Measurements on Zn0.5Fe2.5O4 (alloy, spinel, Fd-3m) find a saturation moment per atom of 0.829 μB.
Task: estimate the r²SCAN+U result for orthorhombic Fe5ZnO8 [Pmma].
Answer: net magnetization 1.14 Bohr magnetons per atom

Q: What does r²SCAN+rVV10 give for CaVF7 [Imma]?
A: The volumetric mass density is 2.55 g/cm^3, the signed distance to the hull of all other phases (positive above) is 74 meV atom⁻¹ and the E_coh per atom is 4.82 eV atom⁻¹.

Task: estimate the r²SCAN+rVV10 result for tetragonal MnNaP [P4/nmm].
Answer: net magnetization 0.00 Bohr magnetons per atom

Task: estimate the r²SCAN+rVV10 result for NaSrCl3 [R-3].
Answer: volume 28.3 A^3/atom

Task: estimate the r2SCAN result for V6CoSb [Pm-3].
Answer: ΔHf -0.10 eV atom⁻¹

Task: estimate the PBE result for orthorhombic BiAgI4 [Imma].
Answer: volume 42.5 A^3/atom

Task: estimate the r2SCAN result for tetragonal Cu4MgScSi4 [P4/mmm] (treated as non-magnetic).
Answer: volume 14.7 A^3/atom

Q: What does r²SCAN+rVV10 give for rhombohedral CrCuLa2O6 [R-3]?
A: The maximum local moment m_max is 1.97 μ_B, the μ_0M_s is 0.10 T and the ferromagnetic stabilization energy relative to the lowest competing magnetic order is -41.9 meV per magnetic atom.

Task: estimate the r²SCAN+U result for trigonal Ni3Na5F18 [P312].
Answer: maximum local moment m_max 0.11 μ_B, μ_0M_s 0.04 T, absolute spin polarisation at the Fermi level 100 % and ferromagnetic stabilization energy relative to the lowest competing magnetic order 45 meV per magnetic atom

Q: What does r²SCAN+U give for orthorhombic MnOF [Pnma]?
A: The net magnetization is 0.00 Bohr magnetons per atom.

Task: estimate the r2SCAN result for NaLaSe2 [I41/amd].
Answer: ΔHf -2.02 eV atom⁻¹

Task: estimate the r²SCAN+U result for quadruple perovskite CaCu3Fe4O12 [Im-3].
Answer: volumetric mass density 5.42 g/cm^3, signed distance to the hull of all other phases (positive above) 44 meV atom⁻¹ and N(EF) 0.20 per eV per atom

Q: What does r²SCAN+U give for cubic CrInRb2F6 [Fm-3m]?
A: The net magnetization is 0.00 Bohr magnetons per atom.

In experiments on Ni12Yb2P7 (P-6), the volume is 12.36 Å³/atom (diffraction).
Task: estimate the r2SCAN result for hexagonal Ni12Yb2P7 [P-6].
Answer: volume 12.1 A^3/atom

When NiCrP (Pnma) is measured, the net moment is 0.272 μB/atom (with 9.7% by weight of a second NiCrP phase, at 4.2 K, from an Arrott plot of magnetisation, on a polycrystal).
Task: estimate the r2SCAN result for orthorhombic NiCrP [Pnma].
Answer: net magnetization 1.00 Bohr magnetons per atom

Q: What does r2SCAN give for hexagonal ordered Ba0.5Sr0.5FeO3 [P6_3mc]?
A: The maximum local moment m_max is 3.58 μ_B, the μ_0M_s is 0.00 T and the ferromagnetic stabilization energy relative to the lowest competing magnetic order is -41 meV per magnetic atom.

Task: estimate the r2SCAN result for monoclinic Cu2EuTlO4 [P2/m].
Answer: volume 15.9 A^3/atom

Task: estimate the r²SCAN+rVV10 result for Ni4Be2BiTe [P4/nmm].
Answer: net magnetization 0.00 Bohr magnetons per atom

Task: estimate the r2SCAN result for monoclinic RhSr2NaO6 [P2_1].
Answer: ΔHf -1.78 eV atom⁻¹

Task: estimate the HSE06 result for Lu3AlO6 [Cmc21].
Answer: volume 12.4 A^3/atom

Q: What does r²SCAN linear response, Monte Carlo give for infinite-layer NiNdO2?
A: The Néel temperature from linear-response theory is 312 K.

Task: estimate the r2SCAN result for TiIr2Sn2 [P-3m1].
Answer: net magnetization 0.00 Bohr magnetons per atom

Task: estimate the HSE06 result for Li2SrCaH6 [R32].
Answer: theoretical band-gap energy 3.01 eV

Q: What does r2SCAN give for tetragonal CdPdTi4 [P4/mmm]?
A: The ΔHf is -0.25 eV atom⁻¹.